Computed values

According to SevenNet-l3i5 (machine-learned potential), Ca2RuSnO6 (P4/mmm) has a volume of 12.8 Å³/atom. At the SCAN level, rhombohedral Al4C3 (R-3m) (+1.5% biaxial strain in the (0001) plane) shows a volume of 11.7 Å³/atom. In experiments on unstrained Al4C3 (R-3m), the volume is 11.42 Å³/atom (diffraction). According to WC, ordered Mg₀.₅Zn₀.₅Se₀.₅Te₀.₅ (No. 25) has a volume of 28.1 Å³/atom. At the SCAN level, delta′-NbN (No. 194) shows a volume of 10.6 Å³/atom. In the lab, it shows a volume of 10.55 Å³/atom (diffraction). At the PET-OMat-S (machine-learned potential) level, Ni₃PdGeSi₃ (No. 6) shows a volume of 13.2 Å³/atom. At the r2SCAN meta-GGA level, Mn₂Ti Laves phase (-1.5% biaxial strain parallel to (0001)) shows a volume of 12.2 Å³/atom. When unstrained Mn2Ti (P63/mmc) is measured, the volume is 13.27 Å³/atom (diffraction). At the DFT-LDA level, 2H-WTe₂ shows a volume of 24.3 Å³/atom. At the DFT (PBEsol) level, Mo₂Hf₂CN (No. 65) shows a volume of 13.7 Å³/atom.